Crystal & Symmetry & Case & observed & Theory & Remark & Maximum zone-center phonon frequency (no LO-TO splitting) [cm^-1] \\
\hline
δ′-NbN & P63/mmc, No. 194 & ε_biax = +1% in the (0001) plane, all other strains zero & - & PBEsol & without LO-TO splitting & 645 \\
Ba2LaTaO6 & R-3 & - & - & r2SCAN+rVV10 & without LO-TO splitting & 793 \\
PtSi & P213, No. 198 & - & - & SevenNet-l3i5 (machine-learned potential) & without LO-TO splitting & 283 \\
InAl4P5 & R3m, No. 160 & - & - & SevenNet-l3i5 (machine-learned potential) & without LO-TO splitting & 419 \\
TaAsO & P21/c & - & - & MACE-MPA-0 (machine-learned potential) & without LO-TO splitting & 439 \\
Co2NiSi6 & I4/mmm, No. 139 & +2% uniaxial strain parallel to [100] & - & GFN1-xTB (tight binding) & without LO-TO splitting & 370 \\
MgS & P63mc & - & MgS (Fm-3m): highest zone-centre phonon = 240 cm⁻¹ (infrared spectroscopy) & PET-MAD-S 1.6 (machine-learned potential) & without LO-TO splitting & 402 \\
PdNi6 & Immm, No. 71 & - & - & MEAM (force field) & without LO-TO splitting & 302 \\
Mg2In2O5 & C2/m & - & - & SevenNet-l3i5+D3(BJ) (machine-learned potential) & without LO-TO splitting & 669 \\
ZrSiO4 & I-4m2, No. 119 & - & ZrSiO4 (zircon, tetragonal, I41/amd): highest zone-centre phonon = 1008 cm⁻¹ (Raman spectroscopy) & PBE & without LO-TO splitting & 759 \\
ScN & P63mc, No. 186 & cell parameters taken from InN & ScN (Fm-3m): highest zone-centre phonon = 340.7 cm⁻¹ (film, spectroscopic ellipsometry) & LDA & without LO-TO splitting & 532 \\
Al2PAs & P-4m2, No. 115 & [100], [001] shear strain component = +5.4% & - & GFN1-xTB (tight binding) & without LO-TO splitting & 393 \\
Zn6SeTe5 & Cmmm, No. 65 & - & - & PET-MAD-S 1.6 (machine-learned potential) & without LO-TO splitting & 149 \\
Al3P2As & P3m1, No. 156 & - & - & PET-MAD-S 1.6 (machine-learned potential) & without LO-TO splitting & 440 \\
K2GeBr6 & Fm-3m, No. 225 & - & - & PET-OMat-S (machine-learned potential) & without LO-TO splitting & 212 \\
TiMoN2 & P-3m1 & at 15 GPa & - & PBEsol & without LO-TO splitting & 670 \\